AM05 gives AuCu3-type LaPd3 (-3.6% (001) biaxial strain) a volume of 17.2 Å3/atom. Experiment gives unstrained LaPd3 (Pm-3m) a volume of 18.89 Å³/atom (diffraction).
PET-MAD-S 1.6 (machine-learned potential) gives Pd2AuSbSn [P3m1] (remark: without LO-TO splitting) a top zone-centre optical mode of 196 cm-1.
PET-MAD-S 1.6 (machine-learned potential) predicts that magnesium orthosilicate [Fd-3m] has a volume of 9.4 Å3/atom. Experiment gives it a volume of 9.36 Å³/atom (diffraction).
LDA+SOC predicts that LuCd [Pm-3m] (on the lattice of LuZn) has a mean density of states in a window of roughly ±0.2 eV centred on EF of 1.032 states/eV per atom and an average electron speed at the Fermi level of 3.166 10⁵ m/s.
GFN1-xTB (tight binding) gives anatase (titanium dioxide) (-1% (001) biaxial strain) a volume of 10.1 Å3/atom. Experiment gives unstrained TiO2 (I41/amd) a volume of 11.17 Å³/atom (diffraction).
DFT-LDA gives B2 TiRu [Pm-3m] (ε_biax = +3% in the (110) plane, all other strains zero) a mean density of states in a window of roughly ±0.2 eV centred on EF of 0.270 states/eV per atom, an average electron speed at the Fermi level of 6.798 10⁵ m/s, a directionally averaged bare plasma frequency of 4.630 eV and an orientation-averaged ρλ product of 15.73 10⁻¹⁶ Ω m².
GW (G0W0@PBE) gives NbRuSb half-Heusler a computed energy band gap of 0.59 eV.
PBEsol on HSE06 bands + SOC gives germanium carbide [R-3m] a 300 K electron mobility averaged over x, y and z of 460.6 cm² V⁻¹ s⁻¹, an ab-plane electron mobility μe at T = 300 K of 390.2 cm² V⁻¹ s⁻¹ and a μn (∥ strain plane, avg., 300 K) of 390.2 cm² V⁻¹ s⁻¹.